Computed values

crystal & space group & functional & estimated Ce³⁺ Stokes shift [eV] & estimated bandwidth of each component of the Ce³⁺ emission doublet at 300 K [meV] \\
\hline
Ga2SrS4 & Fddd & an estimate of Ce³⁺'s light (r²SCAN+U ΔSCF and a learned potential's force constants) & 0.12 & 136 \\
PbCa3Se4 & Pmmm & an estimate of Ce³⁺'s light (PBEsol ΔSCF and a learned potential's force constants) & 0.19 & 168 \\